DFT results

When Cs2PbF6 (P-3m1) (at a pressure of 1.5 GPa) is calculated with vdW-DF3-opt2, the average volume per atom is 18.6 Å^3/atom. We ran HISS on Ca3SnSe4 (P4/mmm) (at 2 GPa) and found that its average volume per atom is 25.6 Å^3/atom. When Ag6Si (C2/m) is calculated with r²SCAN, the average volume per atom is 16.9 Å^3/atom. We ran AM05 on AuGe (P63/mmc) and found that its average volume per atom is 19.3 Å^3/atom. When In2PBi (I-42d) is calculated with HISS (remark: doubtful: the k-mesh, or the interpolation on it, may be too coarse), the average volume per atom is 30.5 Å^3/atom. When Rb2LuGaBr6 (R-3) is calculated with PET-OMAD-S (machine-learned potential), the average volume per atom is 34.2 Å^3/atom. We ran MS-B86bl on ScPtNi2 (P4/mmm) (at 10 GPa) and found that its average volume per atom is 13.0 Å^3/atom. We ran r²SCAN on CaPdGa2Ge (I4mm) and found that its average volume per atom is 19.2 Å^3/atom. In experiments on LiGaS2 (Pna21), the volume is 19.90 Å³/atom (diffraction). When LiGaS2 (I-42d) is calculated with HSE, the average volume per atom is 20.0 Å^3/atom. We ran HISS on MoAs (P4/nmm) and found that its average volume per atom is 15.0 Å^3/atom. We ran mBEEF on SrCaGaSbO6 (I-4) and found that its average volume per atom is 12.1 Å^3/atom. We ran SCAN on ZrPtPd2 (P4/mmm) and found that its average volume per atom is 15.8 Å^3/atom. We ran r2SCAN+SOC on FrBa2F5 (I4/mmm) and found that its average volume per atom is 22.5 Å^3/atom. When Mg2SiGeAs4 (I-4) is calculated with WC, the average volume per atom is 24.4 Å^3/atom. When SnGe5 (Imm2) (+1.5% biaxial strain in the (010) plane) is calculated with GFN1-xTB (tight binding), the average volume per atom is 25.9 Å^3/atom. When Ti2Mo2Se5Te3 (P3m1) (+1% equibiaxial strain in (0001)) is calculated with rVV10, the average volume per atom is 24.4 Å^3/atom. When Ta5Cu (C2/m) is calculated with HSE, the average volume per atom is 17.2 Å^3/atom. We ran r2SCAN+D3(BJ)-ATM on CaMgSc4In6 (C2/m) and found that its average volume per atom is 22.9 Å^3/atom. We ran PET-OMat-S (machine-learned potential) on Cu2ZrP2 (P-3m1) (uniaxially strained by +4.5% along [0001]) and found that its average volume per atom is 15.9 Å^3/atom. We ran BEEF-vdW on HfAg2In (P2/m) and found that its average volume per atom is 20.7 Å^3/atom. When NiCoSe2 (R-3m) is calculated with AM05, the average volume per atom is 17.0 Å^3/atom. When Cu3Ag3O2 (P1) is calculated with optB88-vdW, the average volume per atom is 13.4 Å^3/atom. We ran HSE on LiLaSe2 (R-3m) and found that its average volume per atom is 25.8 Å^3/atom. When IrGe (Pnma) is measured, the volume is 15.37 Å³/atom (diffraction). We ran PET-MAD-S 1.6 (machine-learned potential) on IrGe (P213) and found that its average volume per atom is 14.7 Å^3/atom. We ran r²SCAN on Ti2Si (P63/mmc) and found that its average volume per atom is 15.0 Å^3/atom. When LaMn2Al2C (P4/mmm) is calculated with GGA-PBEsol, the average volume per atom is 14.7 Å^3/atom. We ran MACE-MPA-0 (machine-learned potential) on MgCdHg2Te4 (Cm) and found that its average volume per atom is 36.4 Å^3/atom. When Ta3Mn (Cmmm) is calculated with AM05, the average volume per atom is 15.9 Å^3/atom. When YSc2Rh3 (P4/mmm) is calculated with GGA-PBEsol, the average volume per atom is 17.2 Å^3/atom. We ran PET-MAD-S 1.6+D3(BJ) (machine-learned potential) on Cu2ZnSiSeSTe2 (Cm) and found that its average volume per atom is 22.5 Å^3/atom. When Co4AlIn2Ge (Pmmm) (+4.5% equibiaxial strain in (001)) is calculated with r²SCAN, the average volume per atom is 14.2 Å^3/atom. We ran HSE on In2AlGaTe4 (I-42m) and found that its average volume per atom is 31.1 Å^3/atom.